DFT results

| Compound | Space group | System | Functional | Remark | Result | observed |
|---|---|---|---|---|---|---|
| ZrCo2P2 | P-3m1 | at 1.5 GPa | DFT-PBEsol | without LO-TO splitting | maximum zone-center phonon frequency (no LO-TO splitting) 423 1/cm | - |
| zinc orthogermanate | #121 | - | SevenNet-0+D3(BJ) (machine-learned potential) | - | volume 13 A^3/atom | Zn2GeO4 (R-3): volume = 13.41 Å³/atom (diffraction) |
| CsScSe$_{2}$ | #166 | same cell size and shape as CsScS$_{2}$ | B3LYP | - | computed electronic band gap 2.4 eV | - |
| Sr$_{3}$SSe$_{2}$ | #164 | - | DFT-r2SCAN | - | harmonic mean of the directional hole effective masses 0.530 m_0 | - |